Compound	Space group	System	Functional	Remark	Computed minimum direct band gap [eV]	lab value
Y₂GaAl₃N₆	P3m1, trigonal	on the lattice of Sc2GaAl3N6	rSCAN	-	1.276	-
GeBi₂SeTe₃	Imm2, orthorhombic	at 3 GPa	HSE03	doubtful: the gap is so narrow that the bands may be crossed or inverted	0.143	-
wurtzite CdS	P6₃mc, hexagonal	+1% biaxial strain in the (0001) plane	HSE06@PBE	-	1.968	unstrained CdS (P63mc): band gap 2.4 eV (bulk)
SrCaCd₄Sb₄	P3̄m1, trigonal	-1% biaxial strain in the (0001) plane	DFT (PBEsol)	-	0.211	-
Ge₅Sn₃	P3m1, trigonal	-	PBE0	doubtful: the step to a band edge, which was taken from another method's bands, may not hold here	0.341	-
Cs₂PtI₆	Fm3̄m, cubic	-1.2% biaxial strain in the (001) plane	DFT-LDA	-	0.340	unstrained Cs2PtI6 (Fm-3m): optical gap 1.3 eV (powder, UV-vis-NIR with integrating sphere)
Al₂PAs	R3m, rhombohedral	on the lattice of Ga2PAs	MS2	-	2.579	-
α-Sr₃P₂O₈	-	+2% uniaxial strain along [11-20], other dimensions held	LAK	-	6.507	-
Ga₂AlP₃	Cc, monoclinic	+2.25% uniaxial strain along [001]	PBE+D3	-	2.045	-
GaAlN₂	P3m1, trigonal	-	GW (G₀W₀@PBE)	-	4.116	-
Al₂AsSb	R3m, rhombohedral	+2% biaxial strain in the (11-20) plane	HSE06@PBE	-	0.693	-
ZnO	F-43m	at 3 GPa	DFT (PBE)	-	0.647	ZnO (zinc blende, F-43m) at ambient pressure: band gap 3.27 eV
Na₃As	P6₃/mmc, hexagonal	-	PBE0	-	1.414	-
SnGeSb₄S₈	Cm, monoclinic	on the lattice of SnGeSb4Se8	DFT (PBE)	-	0.689	-
CdI2-type PtO₂	-	-	DFT-LDA	-	1.818	-
Ba₂HgZnO₄	P2, monoclinic	+1.5% biaxial strain in the (100) plane	DFT (PBE)	-	1.655	-
B₃Sb₂As	Imm2, orthorhombic	-	SCAN	-	1.499	-
ZrSSe	P3m1	-	vdW-DF-cx	-	1.185	-
Sr₂ZrTiO₆	I4/m, tetragonal	-0.75% uniaxial strain along [110]	r2SCAN meta-GGA	-	3.139	-
GeSi₂O₆	C2, monoclinic	-1% biaxial strain in the (001) plane	HSE06@PBE	-	6.703	-
Al₂SeS	P6̄m2, hexagonal	on the lattice of Ga2SeS	DFT-LDA	-	1.800	-
MgHfTa₂O₈	P2, monoclinic	-	HSE06@PBE	-	5.779	-
B1 CsI	-	-	LAK	-	4.217	CsI (Pm-3m): band gap 6.2 eV
SnSi₃CGe₃	Cm, monoclinic	-	DFT (PBEsol)	doubtful: the gap is so narrow that the bands may be crossed or inverted	0.232	-
K₂HgTiTe₄	I4̄2m, tetragonal	-	DFT (PBEsol)	-	1.232	-
diamond (C)	-	-	HSE06@PBE	-	6.950	smallest direct gap 7.5 eV (diamond, approximate)
Sn3ZnO4	Pmm2	-1.5% biaxial strain in the (001) plane	r2SCAN+rVV10	-	1.766	-
AgHg2GaS4	Pmn21	-	DFT (PBEsol)	-	0.192	-
orthorhombic BaTiO₃	-	+1.2% biaxial strain in the (100) plane	GW (G₀W₀@PBEsol)	-	4.820	unstrained BaTiO3 (tetragonal, P4mm): smallest direct gap 3.05 eV (single crystal, 298 K, from k^2 extrapolation, optical absorption edge)
tetragonal GeO₂	-	at 12 GPa	PBE+SOC	-	2.214	GeO2 (rutile, P42/mnm) at ambient pressure: band gap 4.68 eV (10 K, optical absorption)
CaI₂	Pnnm, orthorhombic	-	GW (G₀W₀@LDA)	-	5.540	-
SnSi₃Ge₄	P4̄3m, cubic	-2.25% biaxial strain in the (111) plane, other dimensions held	B3PW91	-	1.273	-